Calculated properties

At the PET-MAD-S 1.6 (machine-learned potential) level, TiRu4 (I4/m) shows a formation energy from the elements of -0.2 eV/atom. At the DFT (PBEsol) level, VGdO4 (#125) shows a mean atomic volume of 12 A^3/atom. When VGdO4 (I41/amd) is measured, the volume is 13.63 Å³/atom (diffraction).